{"formula": "Mo2 N15 Ti10 Zr3", "sg": "P1", "case": "two solute atoms near each other", "xc": "PET-MAD-S 1.6 (machine-learned potential)", "interaction energy of the pair (negative for attraction) [eV]": 0.074}
{"formula": "tetragonal silver iodide", "case": "two-dimensional (2D) nanosheet, N = 3 layers", "xc": "PBE+D3", "ionization energy [eV]": 5.44}
{"formula": "zirconium nitride", "sg": "P6_3/mmc", "case": "Nb on the Zr site, 1 out of 18", "xc": "DFT-PBEsol", "density of states within about 0.4 eV of the Fermi level [states/eV per atom]": 0.272}
{"formula": "β-BaZn2As2", "sg": "I4/mmm", "case": "neutral As-on-Zn antisite, 25-atom cell", "xc": "DFT-PBEsol", "density of states within about 0.4 eV of the Fermi level [states/eV per atom]": 0.163}
{"formula": "Al5 As5 Ga1 P1", "sg": "Pm", "case": "neutral Ga on the Al site (site 1 of 5), periodic cell with 24 atoms", "xc": "HSE06@PBE", "computed widest gap near the Fermi level [eV]": 2.005, "computed gap between filled and empty levels [eV]": 2.005}
{"formula": "(11-20) Al2 Ga2 In1 Sb5 surface", "sg": "R3m", "case": "t_film = 6.6 Å", "xc": "PET-MAD-S 1.6 (machine-learned potential)", "surface energy [J/m²]": 0.58}
{"formula": "CrAlO2Cl2", "sg": "Pmm2", "case": "N substituting for O (site 2 of 2), 25% N", "xc": "optB86b-vdW+U", "net spin moment of the cell [μB]": 5, "largest spin moment on one atom [μB]": 2.755}
{"formula": "As5 Ga1 In4", "sg": "R3m", "xc": "MACE-MPA-0+D3(BJ) (machine-learned potential)", "remark": "without LO-TO splitting", "highest zone-center phonon [cm⁻¹]": 246, "experimental value": "In0.8Ga0.2As (alloy, F-43m): highest zone-centre phonon = 250 cm⁻¹ (far-infrared reflectivity)"}
{"formula": "As1 Ga2 Sb1", "sg": "Pmm2", "case": "Sn on the As site (site 1 of 2), 1 out of 6", "xc": "MACE-MPA-0 (machine-learned potential)", "substitution energy [eV]": 0.84}
{"formula": "InF3", "sg": "R-3c", "case": "neutral O interstitial, 32-atom cell, In-rich", "xc": "revTPSS", "remark": "doubtful: it includes the strain energy of another functional's geometry", "formation energy [eV]": 2.35}
{"formula": "AlF3", "sg": "R-3m", "xc": "WC", "shear modulus (Hill average) [GPa]": 81.55, "Young's modulus (Hill average) [GPa]": 201.2, "elastic constant C11 [GPa]": 228.7, "elastic constant C12 [GPa]": 59.73, "elastic constant C13 [GPa]": 90.41, "elastic constant C33 [GPa]": 194.2}
{"formula": "S1 Se1 Ti1", "case": "neutral S vacancy in a sheet, periodic cell with 36 atoms", "xc": "DFT-PBE", "height between the outermost atoms [Å]": 3.181, "mean outward shift of the defect site's first shell of neighbours [Å]": 0.430, "largest shift of a host atom [Å]": 0.430}
{"formula": "(10-10) Al1 N2 Zr1 surface", "sg": "P-3m1", "case": "t_film = 7.8 Å", "xc": "DFT-PBE", "density of states within about 0.2 eV of the Fermi level [states/eV per atom]": 0.282}
{"formula": "tetragonal cesium superoxide", "sg": "I4/mmm", "xc": "DFT-PBE", "lattice constant a [Å]": 4.464, "lattice constant c [Å]": 7.350, "experimental value": "a = 6.293 Å (tetragonal)"}
{"formula": "B2CTe", "sg": "R3m", "case": "sheet, 2 layers", "xc": "DFT-PBEsol", "remark": "doubtful", "work function [eV]": 3.25}
{"formula": "B3 aluminum phosphide", "xc": "PBE0@PBE", "computed widest gap near the Fermi level [eV]": 2.914, "computed gap between filled and empty levels [eV]": 2.914, "experimental value": "band gap = 2.45 eV (300 K)"}